{"compound": "sodium lutetium oxide NaLuO₂", "space_group": "P6₃/mmc, No. 194", "system": "+2% [11̄00] uniaxial strain, lateral dimensions fixed", "method": "PBEsol", "remark": "without LO-TO splitting", "highest-frequency Γ mode without LO–TO splitting [cm⁻¹]": 495}
{"compound": "potassium silver arsenide K₃Ag₃As₂", "space_group": "R3̄m, No. 166", "method": "r2SCAN", "volume [Å³ per atom]": 27.6, "measured": "volume = 27.64 Å³/atom (diffraction)"}
{"compound": "Ag₂Al₂SSe₂Te", "space_group": "C2, No. 5", "system": "-0.5% (001) biaxial strain", "method": "PBEsol", "remark": "doubtful", "direction-averaged optical dielectric constant": 7.577, "mean long-wavelength refractive index": 2.753}
{"compound": "indium scandium zinc oxide InScZnO₄", "space_group": "R3m, No. 160", "method": "SevenNet-0 (machine-learned potential)", "compression modulus [GPa]": 146}
{"compound": "intermetallic CaCu₄Bi₂", "space_group": "R3̄m, No. 166", "method": "HSE06", "calculated band gap E_g [eV]": 0.00}
{"compound": "Br₃Cl₃GeRbSc", "space_group": "P1, No. 1", "method": "PBEsol", "polycrystalline transverse sound velocity [km/s]": 1.231, "Debye temperature from elastic constants [K]": 128.6}
{"compound": "tin silicide SnSi₇", "space_group": "P4̄m2, No. 115", "system": "under biaxial strain of +1% in the (001) plane, other dimensions fixed", "method": "PET-MAD-S 1.6 (machine-learned potential)", "strain energy per atom [meV per atom]": 2.420, "mean biaxial stress (tension positive) [GPa]": 1.744}
{"compound": "Ge₄SSe₄Sn", "space_group": "R3m, No. 160", "system": "+0.75% axial strain in the [11̄00] direction", "method": "r2SCAN", "strain energy per atom [meV per atom]": 0.221, "uniaxial tensile stress (negative in compression) [GPa]": 0.400}